Calculated properties

Compound & Space group & Case & Method & Remark & Result & experimental value \\
\hline
SrZrN2 & P63/mmc & (10-10) surface & DFT (r2SCAN) & - & E_surf 1.07 J m⁻² & - \\
Mg2RhCu3 & R-3m, #166 & - & DFT (r2SCAN) & - & G-modulus 48 GPa; modulus of elasticity in tension 127 GPa & - \\
CsBiWO6 & Pnma & - & hybrid DFT (HSE06) & - & calculated bandgap energy 2.64 eV & - \\
Y2Ni2I & P63/mmc, #194 & - & DFT (r2SCAN) & the magnetic order is undecided & largest atom-resolved magnetic moment 0.10 Bohr magnetons; saturation magnetisation μ_0M_s 0.01 T; Fermi-level spin polarization magnitude 24 %; energy by which FM order is favored over the best competing order 1 meV per magnetic atom & - \\
Ba2NiTiO6 & R3m, #160 & - & DFT (r2SCAN) & - & crystallographic density D_x 6.14 g cm⁻³; decomposition energy ΔE_d (compound minus competing phases) 11 meV per atom; atomization energy per atom 5.72 eV/atom & - \\
scheelite-type BaMoO4 & I41/a & - & hybrid DFT (HSE06) & - & calculated E_g (direct) 5.58 eV; calculated E_g (with SOC) 5.57 eV & optical gap = 4.43 eV (at an unstated temperature, by optical absorption, on a single crystal), optical gap = 4.47 eV (scheelite, powder, ball-milled 30 min at 850 rpm, crystallite size 27 nm, UV-Vis absorption) \\
Li2FeAlO4 & C2221, #20 & ion: Li, by: vacancy, directions: 1 & a learned potential (on structures that it relaxed and DFT didn't) & - & ML-potential V_Li hopping barrier E_mig for the easiest percolating pathway 0.69 eV & - \\
Co3Ni2Ir & Amm2, #38 & - & DFT (r2SCAN) & - & crystallographic density D_x 11.82 g cm⁻³; decomposition energy ΔE_d (compound minus competing phases) 15 meV per atom; atomization energy per atom 5.11 eV/atom; density of states at the Fermi level 0.67 per eV per atom & - \\
Cr2WMo2O12 & Pbcn, #60 & - & DFT (r2SCAN) & - & formation energy from the elements -2.25 eV/atom & - \\
KSn2I4Br & P21/c & (010) surface & DFT (r2SCAN) & - & E_surf 0.08 J m⁻² & - \\
BaGd7Sc7HfO16(010) & Cm, #8 & - & DFT (r2SCAN) & - & IP 3.16 eV & - \\
CoNi4Be5 & R-3m & - & DFT (r2SCAN) & - & calculated bandgap energy 0.00 eV & - \\